First-principles data

DFT-r2SCAN predicts that BaLaAgS2Se in Cmcm has an electron effective mass m* of 0.94 m0.
DFT-PBEsol gives Al3 Ge1 Ru4 in Im3̄m a longitudinal acoustic velocity (polycrystalline average) of 6.640 km s⁻¹, a transverse sound velocity vt of the polycrystalline aggregate of 3.659 km s⁻¹ and a Debye temperature derived from elastic moduli of 514.2 K.
DFT-PBEsol predicts that Al1 Sm2 Zn1 in P4/mmm has a mean atomic volume of 24.2 Å³ per atom.
GFN1-xTB (tight binding) gives Ga1 In1 N2 in P4̄m2 (+2% isotropic strain within the (100) plane) a strain energy of 5.699 meV atom⁻¹ and an average in-plane stress (tensile positive) of 3.070 GPa.
DFT (LDA) gives As1 Ga4 P3 in P4̄3m a theoretical band gap of 1.13 eV. When GaP0.75As0.25 (alloy, F-43m) is measured, the band gap is 2.12 eV (300 K, indirect, single-crystal epitaxial film, optical measurement).
BLYP gives Bi2 Cs1 In5 in P3m1 a theoretical band gap of 0.00 eV.
PET-MAD-S 1.6+D3(BJ) (machine-learned potential) predicts that PSe2S3F in P1 has a mean atomic volume of 25.0 Å³ per atom.
TM predicts that zincblende zinc selenide (-1% isotropic strain within the (110) plane) has a mean atomic volume of 22.0 Å³ per atom. When unstrained ZnSe (F-43m) is measured, the volume is 22.76 Å³/atom (diffraction).